| Crystal | Symmetry | System | lab value | Method | Remark | Mean atomic volume [Å^3/atom] |
|---|---|---|---|---|---|---|
| SnCd3Se4 | Pmmm | - | - | PET-OMat-S (machine-learned potential) | - | 24.7 |
| Pt3Sn | Fm-3m | - | Pt3Sn (Pm-3m): volume = 16.00 Å³/atom (diffraction) | r²SCAN | - | 16.6 |
| NbPtS2Se2 | Pm | under an applied pressure of 4 GPa | - | GFN1-xTB (tight binding) | doubtful: it relaxed to a cell whose proportions differ from the given one's by over 8% | 16.0 |
| BaMn2Ge2 | I4/mmm | (110)-layered antiferromagnetic order | - | GGA-PBEsol | - | 20.3 |